Simulation summary

1. Hf6Co4Cu5Au (Amm2), -2.4% uniaxial strain along [001]: r2SCAN mean density of states in a window of roughly ±0.4 eV centred on EF 0.704 states/eV per atom, strain energy per atom 4.038 meV per atom, σ (uniaxial, tension positive) -3.266 GPa
2. orthorhombic Sr₂ZnAsSb (Cmc2₁, no. 36): PET-OMAD-S (machine-learned potential) cell volume per atom 29.0 Å3/atom
3. monoclinic Sr₂UCu₂S₅ (C2/m, no. 12), [001] axis strained uniaxially by +1%: PBEsol unit cell dimension a 12.86 Å, unit-cell parameter b 3.895 Å, c-axis lattice parameter 9.256 Å, theoretical density 5.608 g/cm3, nearest-neighbor distance averaged over all atoms 2.459 Å, minimum first-shell distance around U 2.647 Å
4. TlSbF6 (R-3): LDA longitudinal sound velocity vl (polycrystalline) 2.926 km s⁻¹, transverse sound velocity vt of the polycrystalline aggregate 1.488 km s⁻¹, θD from elastic constants 204.8 K
5. monoclinic C₆Cl₂N₂S₄ (P2₁/c, no. 14), 6 GPa: r2SCAN+D4 cell volume per atom 13.6 Å3/atom [measured: C6Cl2N2S4 (P21/c) at ambient pressure: volume 16.90 Å³/atom (293 K, diffraction)]
6. monoclinic La₄InSbSe₂ (P2/m, no. 10): HISS mean density of states in a window of roughly ±0.2 eV centred on EF 0.249 states/eV per atom
7. antiperovskite Ti₃AlN, +3% (111) biaxial strain, out-of-plane dimension fixed: SCAN+rVV10 strain energy per atom 32.50 meV per atom, avg. in-plane stress (+ = tension) 10.24 GPa
8. monoclinic PoSe₂ (C2/m, no. 12): rVV10 min. optical phonon freq. at Γ (imag. as negative) 25.24 cm^-1